NiPt3Ti4Ge4 in #38, neutral germanium-site vacancy (next to 4 Pt), 24-atom cell, chemical potentials of the pure elements by SevenNet-l3i5+D3(BJ) (machine-learned potential) => energy of formation 2.89 eV
GaAuS2 in #9, (010) slab, 12.6 Å thick layer by rev-vdW-DF2 (remark: doubtful: it includes the strain energy of another functional's geometry) => surface energy per unit area 0.43 J/m^2
Al11NbTi4 in #99, substitutional hafnium on the niobium site, 1 out of 4 by MS1 => density of states within about 0.4 eV of the Fermi energy 0.404 states/eV per atom
ZrNb7Ni in Imm2 by DFT-r2SCAN => calculated band-gap energy 0.00 eV
Ga5Zn2Ag4 in #12, (001) slab, 6.3 Å thick layer by DFT-r2SCAN => average nearest-neighbor distance 2.713 Å, slab thickness d between the centres of the outermost atoms 4.959 Å, smallest interatomic separation 2.682 Å
Cr3Si-type AlNb3, substitutional nickel on the aluminum site, 1 out of 8 by OFR2 (remark: doubtful: it includes the strain energy of another functional's geometry) => substitution energy E_sub 0.54 eV
Ni8CoMn2Fe in #162 by MEAM (force field) => elastic constant C44 68.42 GPa, highest phonon frequency at q = 0 for the cell used in the calculation 285.2 1/cm, Voigt-Reuss-Hill Poisson ratio ν_VRH 0.308, polycrystalline P-wave velocity 5.765 km s⁻¹, transverse elastic wave velocity in the polycrystal 3.034 km s⁻¹, θ_D^el 450.4 K
TaBiBa2O6 in #148, substitutional nickel on the tantalum site, 1 out of 4 by DFT-HSE06 => calculated max. energy gap near E_F 1.227 eV, calculated energy gap between occupied and unoccupied states 0.000 eV; vs observed: TaBiBa2O6 (R-3): band gap 3.2 eV (film, 40 nm, optical absorption)
SrBa5S5O in #8 by r2SCAN+D3(BJ)-ATM => average volume per atom 29.9 Å³/atom
L12 SnNi3, substitutional zirconium on the tin site, 1 out of 8 by DFT-r2SCAN => density of states within about 0.4 eV of the Fermi energy 0.741 states/eV per atom
Au2Y in #139, (001) slab, 4.5 Å thick layer by DFT-PBEsol => density of states within about 0.2 eV of the Fermi energy 0.657 states/eV per atom
RhY2Mg in #123, substitutional copper on the magnesium site, 1 out of 8 by PET-OMat-S (machine-learned potential) => substitution energy E_sub 0.16 eV
In2AuPt2La3Mg in #38 by r2SCAN+D3(BJ)-ATM => density of states within about 0.4 eV of the Fermi energy 0.609 states/eV per atom
GaNiO3 in #148 by DFT-HSE06 (remark: doubtful: the run may have ended in a false, metastable or unconverged electronic or spin state) => density of states within about 0.2 eV of the Fermi energy 0.165 states/eV per atom, spin polarization around the Fermi energy 100 %, highest spin magnetic moment among all atomic sites 1.195 Bohr magnetons
AlFeRuTa in #216, (110) slab, 4.2 Å thick layer by DFT-PBEsol => magnetic moment per atom 0.10 μB per atom
MgTiAu4, (010) film, about 9 Å thick ({001} on the underlying tetragonal axes), with Cu for the outermost Au by WC => density of states within about 0.2 eV of the Fermi energy 0.706 states/eV per atom, spin polarization around the Fermi energy 33.61 %, highest spin magnetic moment among all atomic sites 1.019 Bohr magnetons
SnCuZr in #62, (010) slab, 6.5 Å thick layer by MACE-MPA-0 (machine-learned potential) => surface energy per unit area 1.33 J/m^2
chalcopyrite ZnSiAs2 in #122 by B1WC => calculated max. energy gap near E_F 1.834 eV, calculated energy gap between occupied and unoccupied states 1.834 eV; vs observed: band gap 1.74 eV (chalcopyrite, 300 K)
W4CoCuAl10 in P4/mmm, Mo substituting for W (next to 8 Al and 4 Co), 12.5% Mo by DFT-PBEsol => density of states within about 0.4 eV of the Fermi energy 0.358 states/eV per atom, spin polarization around the Fermi energy -38.10 %, cell spin magnetic moment 3.267 Bohr magnetons, highest spin magnetic moment among all atomic sites 1.293 Bohr magnetons
GaCuBr4 in #82, substitutional tellurium on the bromine site, 1 out of 20 by DFT-HSE06 => substitution energy E_sub 1.76 eV
Al3GaInAs5 in #8, (010) slab, 6.1 Å thick layer by PET-OMAD-S (machine-learned potential) => surface energy per unit area 0.72 J/m^2
ZrTi7N8 in Cmmm, O substituting for N (site 1 of 3), 1 in 16 by DFT-r2SCAN => lattice constant a 6.063 Å, cell length b 8.584 Å, c 6.065 Å, mean distance between the dopant and its 6 nearest neighbours 2.235 Å, relative change in mean atomic volume 0.307 %
InAg4Au in #12, (100) slab, 13.0 Å thick layer by DFT-HSE06 => calculated band-gap energy 0.00 eV
Al3PdRh2Hf3 in #189, (10-10) slab, 12.3 Å thick layer by DFT-HSE06 (remark: doubtful: it includes the strain energy of another functional's geometry) => surface energy per unit area 2.26 J/m^2
Mo2W3Ta2 in #166, (10-11) slab, 11.4 Å thick layer by DFT (LDA) => density of states within about 0.2 eV of the Fermi energy 0.734 states/eV per atom
LuLaO3 in #62, substitutional hafnium on the lanthanum site, 1 out of 8 by WC (remark: doubtful: it includes the strain energy of another functional's geometry) => substitution energy E_sub 2.85 eV
VMgO3 in #63, substitutional antimony on the vanadium site, 1 out of 6 by DFT-HSE06 (remark: doubtful: it includes the strain energy of another functional's geometry) => substitution energy E_sub 6.25 eV
BiSc2NaO6 in #146, neutral bismuth-site vacancy, 40 atoms per supercell by optPBE-vdW => cell spin magnetic moment 5.001 Bohr magnetons, highest spin magnetic moment among all atomic sites 0.585 Bohr magnetons
Mo2W3Nb in #123, neutral tungsten-site vacancy (next to 4 Mo and 4 W), 24 atoms per supercell by DFT-r2SCAN => density of states within about 0.4 eV of the Fermi energy 0.618 states/eV per atom
GeSi4C4Sn in Cm, Al substituting for Ge, 1 in 5 by DFT (LDA) => density of states within about 0.4 eV of the Fermi energy 0.096 states/eV per atom
Sb2AsS2 in C2/m, C substituting for As, 1 in 6 by HSE06+D3(BJ) => substitution energy E_sub 3.52 eV
A15 Nb3Si in Pm-3n, Mo substituting for Si, 1 in 8 by DFT-HSE06 => substitution energy E_sub 1.05 eV